Calculated properties

Calculations on tetragonal BaPtSn₃ (I4mm, No. 107) with r²SCAN+rVV10 yield a V/N of 26.7 Å3/atom.
With r²SCAN+rVV10, we obtain for rhombohedral MgVI₄ (R3̄m, No. 166) a V/N of 33.3 Å3/atom.
With r2SCAN, we obtain for monoclinic dipotassium dicarbonate (C2, No. 5) a V/N of 14.3 Å3/atom.
With r2SCAN, we obtain for orthorhombic PrAgGa (Imm2, No. 44) a V/N of 22.8 Å3/atom.
With r2SCAN, we obtain for LiBF4 (C2221) a V/N of 12.9 Å3/atom. Measurements on LiBF4 (P3121) find a volume of 12.67 Å³/atom (200 K, diffraction).
With r2SCAN, we obtain for rhombohedral Zr₂AuAl₃ (R3̄m, No. 166) a V/N of 17.7 Å3/atom.
Calculations on cubic Li₂NdSn (Fm3̄m, No. 225) with r2SCAN yield a V/N of 20.6 Å3/atom.
With r2SCAN, we obtain for cubic mercury(II) telluride (Pm3̄n, No. 223) a V/N of 44.5 Å3/atom. In experiments on HgTe (F-43m), the volume is 34.01 Å³/atom (diffraction).
With r2SCAN, we obtain for tetragonal SrAl₄ (I4/mmm, No. 139) a V/N of 22.2 Å3/atom.
Calculations on monoclinic FeCH₃PO₃·H₂O (Pc, No. 7) with r²SCAN+rVV10 yield a V/N of 9.6 Å3/atom.
With r2SCAN, we obtain for monoclinic KFeTe₂ (C2/m, No. 12) a V/N of 35.1 Å3/atom.
Calculations on orthorhombic NaW₂O₆ (Cmcm, No. 63) with r2SCAN yield a V/N of 12.5 Å3/atom.
With r²SCAN+D4, we obtain for monoclinic Ge₂SbTe₂ (Cm, No. 8) a V/N of 28.6 Å3/atom.
Calculations on cubic V₂TcSi (F4̄3m, No. 216) with r2SCAN yield a V/N of 13.3 Å3/atom.
Calculations on orthorhombic cobalt ditelluride (Pnnm, No. 58) with r2SCAN yield a V/N of 22.4 Å3/atom. In experiments on it, the volume is 21.60 Å³/atom (diffraction).
With r²SCAN+U, we obtain for triclinic CoPO₄·H₂O (P1̄, No. 2) a V/N of 9.1 Å3/atom.